Simulation summary

We ran r2SCAN+rVV10 on MnIrO4 (space group P2/m) (-2% biaxial strain in the (100) plane) (remark: doubtful) and found that its magnetization M is 0.34 μ_B/atom.

We ran LDA on Sr3Al2O6 (space group I4/mmm) (+2.4% biaxial strain in the (100) plane, other dimensions held) and found that its harmonic mean of the directional hole effective masses is 1.081 mₑ.

We ran MACE-MPA-0 (machine-learned potential) on MgCd2Zn2O5 (space group I-4m2, tetragonal) (under biaxial strain of -0.8% in the (001) plane) and found that its strain energy E_s is 0.456 meV per atom and its mean biaxial stress (tension positive) is -0.650 GPa.

When La3CuN3 (space group P4/mmm, tetragonal) is calculated with PBEsol, the bulk elastic modulus is 125 GPa.

We ran r2SCAN on Y2CN2O2 (space group P63/mmc) and found that its polycrystalline shear modulus in the Voigt-Reuss-Hill approximation is 27.35 GPa, its Hill Young's modulus E_H is 76.70 GPa, its C11 is 194.6 GPa, its C12 is 93.51 GPa and its C13 is 88.59 GPa.

When MnZnCu2Te4 (space group P-42m, tetragonal) is calculated with BEEF-vdW (remark: not the ground state), the magnetization M is 0.00 μ_B/atom.

When BaSrMnZn2As2O2 (space group I4mm, tetragonal) is calculated with PBEsol, the V/N is 17.8 Å³ per atom.

When Zr3Sn3Ta2N2 (space group Fmmm, orthorhombic) is calculated with HISS, the V/N is 18.0 Å³ per atom.

We ran PBEsol on Ir2Ga2Sn (space group P-3m1, trigonal) and found that its density ρ is 12.44 g/cm^3, its nearest-neighbor distance averaged over all atoms is 2.506 Å, its cell length a is 4.390 Å, its lattice parameter c is 5.139 Å and its average Ir-site bond length (11 nearest neighbors) is 2.761 Å.

When SO3 (space group P21/c) (+1% uniaxial strain along [001]) is calculated with v2-sregTM, the calculated minimum direct energy gap is 5.819 eV.

We ran LDA on K2Sc2Bi2S (space group I4/mmm, tetragonal) and found that its density of states within about 0.2 eV of the Fermi energy is 0.244 states/eV per atom.

When LaSeI (space group Pnma, orthorhombic) is calculated with HSE06, the calculated band gap E_g is 3.71 eV.

We ran r2SCAN on La4ZnAg2In (space group R-3m, rhombohedral) and found that its density of states within about 0.2 eV of the Fermi energy is 1.019 states/eV per atom.

We ran TASK on C8H32B6CrO2 (space group P21/c) (at 1.5 GPa) (remark: not the ground state; doubtful: the cells may be in different spin or electronic states, so their differences needn't come from the stated change) and found that its max. atomic spin moment m_s is 3.746 Bohr magnetons.

When bcc elemental chromium (under biaxial strain of -1% in the (001) plane) is calculated with r2SCAN (remark: doubtful: two programs disagree under PBEsol), the 589 nm extinction coefficient is 4.031 and the 193 nm extinction coefficient is 2.569.

When palladium is calculated with MACE-MPA-0 (machine-learned potential), the bulk elastic modulus is 141 GPa. In the lab, Pd (Fm-3m) shows a bulk modulus of 190 GPa (powder, X-ray diffraction in a diamond anvil cell to 80 GPa).

When ScMn2 (space group Fd-3m, cubic) (constrained to the ScOs2 lattice) is calculated with MACE-MPA-0 (machine-learned potential), the polycrystalline shear modulus in the Voigt-Reuss-Hill approximation is 38.33 GPa, the Hill Young's modulus E_H is 84.59 GPa, the C11 is 88.81 GPa, the C12 is 8.90 GPa, the C44 is 37.29 GPa and the Hill-averaged Poisson ratio is 0.103.

We ran HSE06 on Co3Ni (space group Pmmn) and found that its magnetization M is 1.56 μ_B/atom.

When strontium metasilicate (space group Pm-3m, cubic) (under biaxial strain of -1.5% in the (001) plane) is calculated with LDA, the V/N is 9.4 Å³ per atom. In experiments on unstrained SrSiO3 (C2/c), the volume is 14.92 Å³/atom (293 K, diffraction).

We ran OFR2 on delafossite PdCoO2 (space group R-3m, rhombohedral) (uniaxial strain ∥ [0001]: +2%, transverse dimensions constant) and found that its calculated band gap E_g is 0.00 eV. As measured, unstrained PdCoO2 (delafossite, R-3m) has a band gap of 0 eV (metallic, no gap).

When Pb2MgZnS4 (space group Pmm2, orthorhombic) is calculated with HSE06, the calculated minimum direct energy gap is 1.917 eV.

When double perovskite Ba2YSbO6 (space group Fm-3m, cubic) (sheared by +2.25% between the [110] and [001] axes) is calculated with HSE06, the CBM effective mass is 0.39 mₑ.

We ran MACE-MPA-0 (machine-learned potential) on Zr2TaMn3 (space group P4/mmm, tetragonal) and found that its bulk elastic modulus is 156 GPa.

When Ni2PtAl3 (space group P3m1) is calculated with HSE03, the V/N is 13.5 Å³ per atom.